LaGa2 (P6/mmm): calculated and measured properties

Lattice constant c
- calculated, PBE: 4.454 Å
- calculated, r²SCAN: 4.493 Å
- calculated, PBEsol: 4.376 Å
- experiment: 4.427 Å (C32)

Formation energy
- calculated, LDA: -0.713 eV/atom
- calculated, PBE: -0.701 eV/atom
- calculated, vdW-DF2: -0.581 eV/atom
- calculated, PET-OMAD-S (machine-learned potential): -0.642 eV/atom
- calculated, PBEsol: -0.722 eV/atom
- calculated, MACE-MPA-0 (machine-learned potential): -0.721 eV/atom
- calculated, revTPSS: -0.762 eV/atom
- calculated, SevenNet-0 (machine-learned potential): -0.706 eV/atom
- calculated, r²SCAN+SOC: -0.825 eV/atom
- calculated, OFR2: -0.794 eV/atom
- calculated, revPBE: -0.694 eV/atom
- calculated, r²SCAN: -0.82 eV/atom
- calculated, TPSS: -0.735 eV/atom
- calculated, optB88-vdW: -0.719 eV/atom
- experiment: -208 kJ/mol, or -0.717 eV per atom (formation enthalpy, give or take 0.025, by direct synthesis calorimetry)
- experiment: -207 kJ/mol, or -0.7151 eV/atom (formation enthalpy, 298.15 K, liquid gallium solution calorimetry)
- experiment: -207.6 kJ/mol, or -0.7172 eV/atom (formation enthalpy, 298 K, direct synthesis calorimetry)

Band gap
- calculated, r²SCAN+rVV10: 0.00 eV
- calculated, optB88-vdW: 0.00 eV
- calculated, revPBE+D3(BJ): 0.00 eV
- calculated, BEEF-vdW: 0.00 eV
- calculated, PBEsol: 0.00 eV
- calculated, OFR2: 0.00 eV
- calculated, TPSS: 0.00 eV
- calculated, r²SCAN: 0.00 eV
- calculated, LDA: 0.00 eV
- calculated, MGGAC: 0.00 eV
- calculated, PBE: 0.00 eV
- calculated, HSE06: 0.00 eV
- calculated, MS2: 0.00 eV
- calculated, GW (G₀W₀@PBEsol): 0.00 eV
- experiment: 0 eV (a metal, no gap)